trigonal SrCaVF6 (space group P-31c) by r2SCAN+U → hydrostatic pressure coefficient of the energy gap 12.7 meV/GPa, calculated derivative of the band gap with respect to ln V -0.77 eV, calculated logarithmic volume derivative of the minimum direct bandgap -0.82 eV, log-log slope of magnetic moment versus volume 0.01, K 60.7 GPa
monoclinic C2H8Co3O10S2 (space group P21/c) by r2SCAN+rVV10 → hydrostatic pressure coefficient of the energy gap -26.7 meV/GPa, calculated derivative of the band gap with respect to ln V 1.12 eV, calculated logarithmic volume derivative of the minimum direct bandgap 1.08 eV, log-log slope of magnetic moment versus volume 0.02, K 41.9 GPa
tetragonal CsRbK2OI2 (space group I4mm) by r2SCAN+rVV10 → hydrostatic pressure coefficient of the energy gap 102 meV/GPa, calculated derivative of the band gap with respect to ln V -1.60 eV, calculated logarithmic volume derivative of the minimum direct bandgap -1.60 eV, K 15.7 GPa
BaSn(BO3)2 (space group R-3) by DFT-r2SCAN → hydrostatic pressure coefficient of the energy gap 74.7 meV/GPa, calculated derivative of the band gap with respect to ln V -7.31 eV, calculated logarithmic volume derivative of the minimum direct bandgap -6.04 eV, K 97.8 GPa
Co3InSnS2 (space group R-3m) by DFT-r2SCAN → hydrostatic pressure coefficient of the energy gap -10.1 meV/GPa, calculated derivative of the band gap with respect to ln V 1.13 eV, calculated logarithmic volume derivative of the minimum direct bandgap -0.15 eV, K 112 GPa
monoclinic BaIn2ZrF8 (space group P2/m) by DFT-r2SCAN → hydrostatic pressure coefficient of the energy gap -32.7 meV/GPa, calculated derivative of the band gap with respect to ln V 0.85 eV, calculated logarithmic volume derivative of the minimum direct bandgap 0.09 eV, K 26.0 GPa
matlockite-type BaBrF (space group P4/nmm) by r2SCAN+rVV10 → hydrostatic pressure coefficient of the energy gap -35.5 meV/GPa, calculated derivative of the band gap with respect to ln V 1.59 eV, calculated logarithmic volume derivative of the minimum direct bandgap 1.59 eV, K 44.9 GPa; vs measured: bulk modulus 42 GPa (powder, high-pressure X-ray diffraction)
triclinic C15H18N2 (space group P-1) by r2SCAN+rVV10 → hydrostatic pressure coefficient of the energy gap -92.6 meV/GPa, calculated derivative of the band gap with respect to ln V 0.99 eV, calculated logarithmic volume derivative of the minimum direct bandgap 0.92 eV, K 10.6 GPa